Simulation summary

According to DFT (PBEsol), BrTl (Pm-3m) (on the lattice of TlCl) has a mean nearest-neighbour distance of 3.262 Å and a ⟨d⟩ from the Br site to its 8 NNs of 3.262 Å. At the rev-vdW-DF2 level, AsGe2SbTe5 (P3m1) shows an a-axis length of 4.212 Å, a c-axis lattice parameter of 16.89 Å, a ρ_calc of 6.269 g/cm^3 and a mean nearest-neighbour distance of 2.957 Å. At the PW91 level, Ag5InSnSb (Pmm2) (+3% biaxial strain in the (001) plane) shows an electronic density of states near the Fermi level (within about 0.2 eV) of 0.318 states/eV per atom, an E_strain of 5.740 meV/atom and a mean in-plane stress σ∥ (positive = tensile) of 1.556 GPa. At the PBE+U level, Ca3MnO6Rh (C2/c) shows an average volume per atom of 12.3 Å^3/atom. According to DFT (PBE), PdCuNiSn (F-43m) (at 7.5 GPa) has an average volume per atom of 14.2 Å^3/atom. At the DFT (PBE) level, O8V2Zn3 (Cmce) (+2.4% biaxial strain in the (100) plane, other dimensions held) (remark: doubtful) shows a conduction-band effective mass of 3.39 m_e. At the DFT (PBE) level, N3VZr2 (P-3m1) (remark: doubtful) shows an electronic density of states near the Fermi level (within about 0.2 eV) of 0.529 states/eV per atom. According to PBE+D3(BJ), GeSSe (P3m1) (-1.6% biaxial strain in the (0001) plane) has an average volume per atom of 20.3 Å^3/atom. According to r2SCAN meta-GGA, TiMo (R-3m) (at 6 GPa) has an electronic density of states near the Fermi level (within about 0.2 eV) of 1.103 states/eV per atom and an average electron speed at the Fermi level of 4.426 10⁵ m/s. According to DFT (PBEsol), IrO4Rh (Pmn2_1) (+2.25% uniaxial strain along [100], other dimensions held) has a mean nearest-neighbour distance of 1.954 Å, a minimum first-shell distance around Rh of 1.946 Å and a maximum distance from Rh to its first-shell neighbors of 2.007 Å. According to DFT (PBEsol), body-centered tetragonal OZn has a bulk elastic modulus of 134 GPa. In experiments on OZn (wurtzite, P63mc), the bulk modulus is 142.56 GPa (single crystal, 298 K, adiabatic, Hill average, ultrasonic pulse). At the DFT (PBE) level, BRe3 (Cmcm) (at 12 GPa) shows an average volume per atom of 12.1 Å^3/atom. Experiment gives BRe3 (Cmcm) at ambient pressure a volume of 12.21 Å³/atom (diffraction). According to DFT (PBE), MnP-type GePd has an E_form of -0.46 eV per atom. At the SevenNet-0 (machine-learned potential) level, cubic perovskite O3SrTi (+1.2% uniaxial strain along [111]) shows an E_strain of 1.330 meV/atom and a uniaxial stress σ (positive in tension) of 2.894 GPa. According to SevenNet-0 (machine-learned potential), AgAl5Cu (P-6m2) has a Hill-averaged shear modulus GH of 21.20 GPa, a Young's modulus (Voigt–Reuss–Hill average) of 58.88 GPa, an elastic stiffness constant C11 of 106.3 GPa, an elastic stiffness constant C12 of 69.96 GPa, an elastic stiffness constant C13 of 76.82 GPa and an elastic stiffness constant C33 of 148.4 GPa. At the PBE+D3(BJ) level, ordered Mg0.5Zn0.5Cl2 (P2/m) shows a bulk elastic modulus of 24 GPa. According to CHGNet 0.3.0+D3(BJ) (machine-learned potential), 1T-HfSe2 (-0.5% biaxial strain in the (0001) plane) has an average volume per atom of 23.8 Å^3/atom. According to DFT-LDA, Hf5N5O2 (C2/m) (-1.5% uniaxial strain along [010]) has an electronic density of states near the Fermi level (within about 0.4 eV) of 0.115 states/eV per atom. At the MACE-MPA-0 (machine-learned potential) level, Co3GeSi2Ti3 (P-62m) shows an average volume per atom of 13.3 Å^3/atom. At the DFT (PBEsol) level, a nanosheet of CrPSe4 (-2.4% biaxial strain in its plane) shows an ionization energy of 5.00 eV. At the GW (G₀W₀@LDA) level, 2H-AlP (at 1 GPa) shows a computed lowest direct band-gap energy E_dir of 3.279 eV. As measured, AlP (F-43m) at ambient pressure has a smallest direct gap of 3.6 eV (298 K). At the DFT (PBEsol) level, Cd4SnGeSi2N8 (P1) shows an average volume per atom of 13.0 Å^3/atom. According to DFT (PBEsol), PdPt2Ti (P4mm) (on the lattice of TiCo2Pd) has an average electron speed at the Fermi level of 3.885 10⁵ m/s. According to r2SCAN+rVV10, a nanosheet of HfS4V has an electronic density of states near the Fermi level (within about 0.2 eV) of 0.282 states/eV per atom, a spin polarization near the Fermi level of 92.34 % and a highest spin magnetic moment among all atomic sites of 1.250 μ_B.